Simulation summary

With PBEsol, we obtain for orthorhombic TaNb₃As₂P₂ (Pmm2, #25) a cell length a of 3.371 angstrom, a b of 3.379 angstrom and a unit-cell edge length c of 11.47 angstrom. With PBEsol, we obtain for tetragonal ordered ZnSe₀.₅Te₀.₅ (P-4m2, #115) a cell length a of 4.147 angstrom, a unit-cell edge length c of 5.842 angstrom, a mass density of 5.575 g/cm^3, a nearest-neighbor distance averaged over all atoms of 2.507 angstrom and an average distance d_avg from Se to the 4 nearest atoms of 2.477 angstrom. With PBE, we obtain for hexagonal CoRhAl₆ (P-6m2, #187) a cell length a of 4.222 angstrom and a unit-cell edge length c of 7.683 angstrom. With r2SCAN+D3(BJ), we obtain for W3MoS4Se4 (Pm) a cell length a of 5.599 angstrom, a b of 3.232 angstrom and a unit-cell edge length c of 12.75 angstrom. Calculations on a rhenium-on-tantalum substitution in hexagonal TaMoS₂Se₂ (P-6m2, #187) (site fraction 1/4) with PBE+D3(BJ) yield a cell length a of 3.263 angstrom, a unit-cell edge length c of 12.32 angstrom, an average distance from the impurity site to the 6 nearest atoms of 2.414 angstrom and a volumetric strain based on volume per atom of -1.466 %. Calculations on rhombohedral ScBi₂AlO₆ (R3, #146) with PBEsol yield a cell length a of 5.535 angstrom and a unit-cell edge length c of 13.78 angstrom. Calculations on GaAl7P8 (R3m) with PBEsol yield a cell length a of 3.866 angstrom and a unit-cell edge length c of 75.74 angstrom. Calculations on stishovite (SiO2) (P42/mnm) with PBEsol yield a cell length a of 4.194 angstrom, a unit-cell edge length c of 2.683 angstrom, a mass density of 4.228 g/cm^3, a nearest-neighbor distance averaged over all atoms of 1.768 angstrom and an average distance d_avg from Si to the 6 nearest atoms of 1.783 angstrom. As measured, it has a = 4.179, c = 2.665 Å (powder) and a density of 4.29 g/cm³ (stishovite, from X-ray cell). With PBEsol, we obtain for S substituting for P in CuAu-ordered InGaP2 (P-4m2) (1 in 16) a cell length a of 4.003 angstrom, a unit-cell edge length c of 5.692 angstrom, an average distance from the impurity site to the 4 nearest atoms of 2.537 angstrom and a volumetric strain based on volume per atom of 0.867 %. Calculations on monoclinic ordered WSe₁.₂₅S₀.₇₅ (Cm, #8) with PBE+D3(BJ) yield a cell length a of 25.77 angstrom, a b of 3.232 angstrom and a unit-cell edge length c of 5.587 angstrom. Calculations on monoclinic YGaAlN₃ (Cm, #8) with PBE yield a cell length a of 5.858 angstrom, a b of 10.26 angstrom and a unit-cell edge length c of 5.228 angstrom. With PBE, we obtain for a tin-on-titanium substitution (site 2 of 2) in orthorhombic Zr₃Ti₄N₇ (Immm, #71) (12.5% Sn doping) a cell length a of 3.148 angstrom, a b of 4.462 angstrom, a unit-cell edge length c of 22.00 angstrom, an average distance from the impurity site to the 6 nearest atoms of 2.229 angstrom and a volumetric strain based on volume per atom of 2.567 %. Calculations on SnC (P63mc) with r2SCAN yield a cell length a of 3.568 angstrom and a unit-cell edge length c of 17.49 angstrom. With PBEsol, we obtain for tetragonal Li₄NF (I4₁/a, #88) a cell length a of 4.836 angstrom and a unit-cell edge length c of 9.843 angstrom. Calculations on rhombohedral ordered LiMg₀.₇₅Cd₀.₂₅ (R-3m, #166) with LDA yield a cell length a of 4.659 angstrom and a unit-cell edge length c of 22.89 angstrom. With PBEsol, we obtain for a two-dimensional (2D) nanosheet of Ge₄P₂BrCl a cell length a of 3.697 angstrom, a b of 4.443 angstrom and a z_max − z_min of the atomic positions of 8.317 angstrom. Calculations on tetragonal Al₂NP (P-4m2, #115) with r2SCAN yield a cell length a of 3.526 angstrom, a unit-cell edge length c of 9.433 angstrom, a mass density of 2.802 g/cm^3, a nearest-neighbor distance averaged over all atoms of 2.092 angstrom and a separation of the closest pair of atoms of 1.954 angstrom. Calculations on a zinc-on-magnesium substitution (next to 3 Ge and 9 Mg) in rhombohedral Mg₅Ge (R32, #155) (site fraction 1/20) with PBE yield a cell length a of 5.423 angstrom, a unit-cell edge length c of 14.97 angstrom, an average distance from the impurity site to the 12 nearest atoms of 3.082 angstrom and a volumetric strain based on volume per atom of -1.282 %. With PBEsol, we obtain for rutile ruthenium(IV) oxide a cell length a of 4.469 angstrom and a unit-cell edge length c of 3.093 angstrom. Measurements on it find a = 4.51, c = 3.11 Å (tetragonal). Calculations on B substituting for C (site 3 of 5) in SiC (P3m1) (1 in 20) with PBEsol yield a cell length a of 3.086 angstrom, a unit-cell edge length c of 12.69 angstrom, an average distance from the impurity site to the 4 nearest atoms of 1.947 angstrom and a volumetric strain based on volume per atom of 1.090 %. Calculations on Se substituting for I in paraelectric SbSI (Pnma) (1 in 8) with r2SCAN+D3(BJ) yield a cell length a of 8.631 angstrom, a b of 4.062 angstrom, a unit-cell edge length c of 10.18 angstrom, an average distance from the impurity site to the 2 nearest atoms of 2.765 angstrom and a volumetric strain based on volume per atom of -1.251 %. Calculations on a gallium-on-indium substitution (site 2 of 2) in triclinic CuIn₂Al₃O₈ (P1, #1) (site fraction 1/4) with PBE yield a cell length a of 3.237 angstrom, a b of 5.683 angstrom, a unit-cell edge length c of 8.600 angstrom, an average distance from the impurity site to the 6 nearest atoms of 2.057 angstrom and a volumetric strain based on volume per atom of -2.700 %. With PBEsol, we obtain for a silver-on-silicon substitution in orthorhombic hafnium silicate (HfSiO₄) (Cmmm, #65) (site fraction 1/4) a cell length a of 6.404 angstrom, a b of 6.515 angstrom, a unit-cell edge length c of 3.038 angstrom, an average distance from the impurity site to the 6 nearest atoms of 2.125 angstrom and a volumetric strain based on volume per atom of 4.585 %. Calculations on a bismuth-on-palladium substitution (site 2 of 3) in tetragonal palladium(II) selenide (PdSe) (P4₂/m, #84) (site fraction 1/16) with PBEsol yield a cell length a of 6.769 angstrom, a unit-cell edge length c of 6.971 angstrom, an average distance from the impurity site to the 4 nearest atoms of 2.800 angstrom and a volumetric strain based on volume per atom of 2.493 %.